Task: estimate the GGA-PBE result for the (100) surface plane of PtPdSi2 in Pmn21 (3.6 Å film).
Answer: γ_surf 1.13 J/m2

Q: What does WC give for the (110) surface plane of SrH2 in Fm-3m (8.3 Å film)?
A: The EA is 1.88 eV.

Q: What does LDA give for neutral antisite platinum on the germanium sublattice (Pt_Ge) in Ti2Pt2GeSi in P-4m2 (under -0.75% of biaxial strain in the (001) plane, 48-atom cell) (remark: doubtful: the moment doesn't fit the electron count, so bands are partly filled on this k-mesh)?
A: The net spin magnetic moment per cell is 1.782 μ_B and the max. atomic spin moment ms is 0.194 μ_B.

Task: estimate the PBE0@PBE result for the (11-20) surface plane of wurtzite CdTe (13.8 Å film).
Answer: calculated energy gap 2.67 eV
When CdTe (P63mc) is measured, the band gap is 1.47 eV (film, UV-Vis absorption).

Task: estimate the GGA-PBE result for the (100) surface plane of Sr2TiNbO6 in I4/m (8.5 Å film).
Answer: mean density of states in a window of roughly ±0.2 eV centred on EF 0.335 states/eV per atom

Task: estimate the GFN1-xTB (tight binding) result for TaWMo2Se8 in Pmm2.
Answer: mean density of states in a window of roughly ±0.4 eV centred on EF 0.304 states/eV per atom

Q: What does LDA give for the (110) surface plane of Li2PdGa in F-43m (8.5 Å film)?
A: The calculated energy gap is 0.00 eV.

Task: estimate the LDA result for InBNSb in P3m1 (under -1.2% of biaxial strain in the (0001) plane (on the ordered crystal's own axes)).
Answer: mean density of states in a window of roughly ±0.4 eV centred on EF 0.147 states/eV per atom

Q: What does GGA-PBEsol give for substitutional selenium on the phosphorus site (Se_P) in ordered AlP0.25As0.75 in R3m (1 in 4)?
A: The substitution energy is 0.49 eV.

Q: What does GGA-PBEsol give for GaB5Sb5As in Cm (remark: doubtful: it includes the strain energy of another functional's geometry)?
A: The formation energy referenced to the Cm phases of GaB5As6 and GaB5Sb6 is 17.09 meV/atom.

Task: estimate the MACE-MPA-0 (machine-learned potential) result for a neutral interstitial copper atom (Cu_i) in LuTlSe2 in R-3m (28-atom cell, from the pure elements).
Answer: formation enthalpy 1.04 eV

Q: What does PET-OMAD-S (machine-learned potential) give for substitutional aluminum on the silicon site (Al_Si) in WSi2 in Immm (under -0.5% of biaxial strain in the (100) plane, 1 in 18)?
A: The substitution energy is 0.25 eV.

Task: estimate the GGA-PBE result for InGaAlAs3 in P3m1.
Answer: calculated E_gap (HOMO-LUMO) 0.189 eV

Task: estimate the GGA-PBE result for ordered Hf0.5Ti0.5Si2 in F222.
Answer: average volume per atom 15.2 A^3/atom

Task: estimate the HSE06@PBE result for the (110) surface plane of stishovite (SiO2) in P42/mnm (8.9 Å film).
Answer: ionisation energy 9.09 eV
Experimentally, SiO2 (amorphous) has an ionisation energy of 9.4 eV.

Task: estimate the RPBE result for a neutral interstitial lithium atom (Li_i) in GeSi2 in P3m1 (24-atom cell).
Answer: calculated maximum gap around the Fermi energy 0.621 eV and calculated E_gap (HOMO-LUMO) 0.000 eV

Q: What does GGA-PBEsol give for a neutral Cl interstitial in rock-salt CsCl in Fm-3m (32-atom cell)?
A: The calculated maximum gap around the Fermi energy is 4.435 eV and the calculated E_gap (HOMO-LUMO) is 0.000 eV.
In the lab, undoped CsCl (Pm-3m) shows a band gap of 8.2 eV.

Task: estimate the GGA-PBE result for the (110) surface plane of ordered Sc0.5Al0.5N in P4/mmm (12.8 Å film) (remark: doubtful: it includes the strain energy of another functional's geometry).
Answer: γ_surf 0.88 J/m2

Task: estimate the GGA-PBEsol result for the (001) surface plane of HfPtSi in Pnma (18.7 Å film).
Answer: average nearest-neighbour interatomic distance 2.543 Å, distance between the top and bottom atomic planes of the slab 17.39 Å and shortest interatomic distance 2.425 Å

Q: What does GGA-PBE give for the (11-20) surface of SrGeTeS6 in P312 (6.3 Å film) (remark: doubtful: the cells may differ in a second way, such as a distortion that only some of them made, so their differences needn't come from the stated change)?
A: The average nearest-neighbour interatomic distance is 2.261 Å, the distance between the top and bottom atomic planes of the slab is 5.849 Å and the shortest interatomic distance is 2.030 Å.

Q: What does optB88-vdW give for a neutral Ti vacancy (next to 3 C and 3 N) in Ti4CN3 in R-3m (32-atom cell)?
A: The mean density of states in a window of roughly ±0.4 eV centred on EF is 0.319 states/eV per atom.

Q: What does r²SCAN give for a 2D sheet of NbSSe in Pm (2 layers)?
A: The work function is 5.97 eV.

Task: estimate the GGA-PBE result for the (010) surface plane of BaPd2SbBi in Pmm2 (7.3 Å film).
Answer: average nearest-neighbour interatomic distance 2.872 Å, distance between the top and bottom atomic planes of the slab 5.332 Å and shortest interatomic distance 2.644 Å

Task: estimate the GGA-PBE result for a (001) slab of Fe (about 7 Å thick).
Answer: mean density of states in a window of roughly ±0.2 eV centred on EF 1.080 states/eV per atom, spin polarization ratio near the Fermi energy -45.36 % and max. atomic spin moment ms 2.943 μ_B

Q: What does GGA-PBE give for the (11-20) surface plane of Sn2SiC in R3m (7.7 Å film)?
A: The calculated energy gap is 0.00 eV.

Task: estimate the GGA-PBEsol result for the (100) surface plane of Co2NiSi6 in Immm (7.5 Å film).
Answer: γ_surf 1.87 J/m2

Task: estimate the LDA result for Ag2GeS3 in Cmc21 (remark: doubtful: it includes the strain energy of another functional's geometry).
Answer: formation energy per atom -0.25 eV/atom
Experiment gives Ag2GeS3 (Cmc21) a formation enthalpy of -198 kJ/mol (298 K, EMF).

Q: What does SevenNet-l3i5 (machine-learned potential) give for Th2AsPTe2 in P-4m2?
A: The B0 is 72 GPa.

Task: estimate the GGA-PBE result for the (11-20) surface plane of GaInAsSb in P3m1 (4.4 Å film).
Answer: average nearest-neighbour interatomic distance 2.538 Å, distance between the top and bottom atomic planes of the slab 2.789 Å and shortest interatomic distance 2.444 Å

Q: What does WC give for a neutral cadmium vacancy (V_Cd) (site 2 of 3) in Cd3Al2SnO8 in Cm (28-atom cell)?
A: The net spin magnetic moment per cell is 2.002 μ_B and the max. atomic spin moment ms is 0.174 μ_B.

Task: estimate the LDA result for substitutional sulfur on the arsenic site (S_As) (site 1 of 2) in ordered AlP0.6As0.4 in R3m (1 in 8).
Answer: calculated maximum gap around the Fermi energy 1.128 eV and calculated E_gap (HOMO-LUMO) 0.000 eV

Q: What does LDA give for Zn3InSe3S in P4/mmm?
A: The formation energy per atom is -0.47 eV/atom.